Simulation summary

r²SCAN run on VO(AsO4) (space group P2_1/c) finished: atomic volume = 12 Å³ per atom [lab value: volume 11.92 Å³/atom (298 K, diffraction)]
r²SCAN run on Sr8Mg40Ge16B (space group Fmmm), spin-unpolarized finished: atomic volume = 23 Å³ per atom
r2SCAN+rVV10 run on HgGaSbTe (space group R3m) finished: mass per unit volume = 6.88 g/cc, E_compound − E_competing phases = 29 meV per atom, E_coh per atom = 2.45 eV/atom
r²SCAN run on MgZr5N6 (space group C2/m), dilute Cr solute finished: solution enthalpy ΔH_sol of chromium = -0.02 eV, Cr solution enthalpy at saturation = 0.67 eV, misfit volume of Cr = -5.2 Å3
r²SCAN run on Y3MnAu5 (space group R-3) finished: formation energy per atom = -0.8 eV/atom
r²SCAN run on HfZrN2 (space group R-3m) finished: shear modulus μ = 160 GPa, E = 400 GPa
r2SCAN+rVV10 run on In2BiSe(100) surface (space group I4_1/amd) finished: E_surf = 0.5 J/m2
r2SCAN+rVV10 run on Sr2CaWO6 (space group P21/c) finished: mass per unit volume = 5.99 g/cc, E_compound − E_competing phases = -42 meV per atom, E_coh per atom = 6.27 eV/atom